Q: What does DFT-PBEsol give for pyrochlore V₂Lu₂O₇ (at 4 GPa)?
A: The electronic DOS in a window of about ±0.4 eV centered on the Fermi energy is 0.476 states/eV per atom, the degree of spin polarisation around E_F is 97.57 % and the maximum spin magnetic moment on a single atom is 0.996 μB.
Measurements on V2Lu2O7 (Fd-3m) at ambient pressure find an ordered moment of 0.97 μB (powder, for V, 5 K, SQUID saturation moment per V).

Task: estimate the HSE06+D3(BJ) result for Hf4Se5S3 [Pm].
Answer: volume 23.2 Å^3/atom

Task: estimate the MACE-MPA-0 (machine-learned potential) result for GaMn₅ [Cmmm] ((001) in-plane biaxial strain of +1%) (remark: doubtful: it relaxed to a cell whose proportions differ from the given one's by over 8%).
Answer: strain-induced change in total energy 1.887 meV atom⁻¹ and direction-averaged in-plane stress σ_ip (positive for tension) 2.487 GPa

Task: estimate the DFT (r2SCAN) result for Cu₄Pt₂Ni [R3m] (remark: doubtful: it includes the strain energy of another functional's geometry).
Answer: ΔE_f 0.00 eV per atom

Task: estimate the DFT-PBEsol result for Ag2CoAu9 [C2/m].
Answer: average of the 12 shortest interatomic distances from the Co site 2.827 Å

Q: What does BLYP give for Sn₂Pb₅Se₇ [Immm] (Immm ordering, 43% unlike pairs) (remark: doubtful: it includes the strain energy of another functional's geometry)?
A: The ΔE_f is -0.58 eV per atom.

Task: estimate the DFT-PBEsol result for RuHf₁₁ [Immm].
Answer: electronic DOS in a window of about ±0.4 eV centered on the Fermi energy 1.060 states/eV per atom

Task: estimate the PET-MAD-S 1.6 (machine-learned potential) result for Cr₂Lu₂C₃ [C2/m] ((100) in-plane biaxial strain of -0.8%).
Answer: strain-induced change in total energy 1.095 meV atom⁻¹ and direction-averaged in-plane stress σ_ip (positive for tension) -1.819 GPa

Q: What does PBEsol+SOC give for AlNi₃U₂ [P6₃/mmc] (remark: doubtful)?
A: The net magnetization is 0.19 μ_B/atom.

Task: estimate the rVV10 result for C4H10N2S4 [P21/c] (+3% shear strain between [010] and [001]).
Answer: electron band mass 1.41 m_0

Q: What does PET-MAD-S 1.6 (machine-learned potential) give for In₆P₃BiSb₂ [P3m1]?
A: The elastic stiffness coefficient c44 is 20.52 GPa, the isotropic Poisson ratio (VRH) is 0.305, the speed of sound (longitudinal, polycrystalline) is 3.759 km/s, the transverse wave speed c_T in a polycrystalline solid is 1.991 km/s and the Debye temperature from elastic constants is 211.8 K.

Q: What does SevenNet-l3i5+D3(BJ) (machine-learned potential) give for CH₃GeNO [Pnma]?
A: The volume is 14.3 Å^3/atom.

Task: estimate the PET-OMAD-S (machine-learned potential) result for In₄Cu₄Pb₃Mg₃ [Cm] (Cm ordering, 88% unlike pairs).
Answer: volume 20.8 Å^3/atom

Q: What does r²SCAN+rVV10 give for Ge6HfSe8 [R-3]?
A: The directionally averaged hole effective mass (harmonic mean) is 2.246 m_0.

Task: estimate the DFT-PBEsol result for VSe [P6₃/mmc] ((101̄0) in-plane biaxial strain of +2.4%) (remark: not the ground state).
Answer: net magnetization 1.04 μ_B/atom

Task: estimate the PBEsol+SOC result for Ni₂UP₂O₁₀ [P1̄].
Answer: net magnetization 0.00 μ_B/atom